DFT results

When In4SbTe3S (Cm) is calculated with PBEsol, the V/N is 28.1 A^3/atom.

As measured, TaC (Fm-3m) has a volume of 11.04 Å³/atom (diffraction). When zinc blende tantalum carbide is calculated with LAK, the V/N is 14.3 A^3/atom.

When CuAuBi2Te6 (Cm) (+1.6% uniaxial strain along [001]) is calculated with HSE06, the V/N is 33.7 A^3/atom.

We ran HSE06 on ErAsO4 (I41/a) and found that its V/N is 11.5 A^3/atom.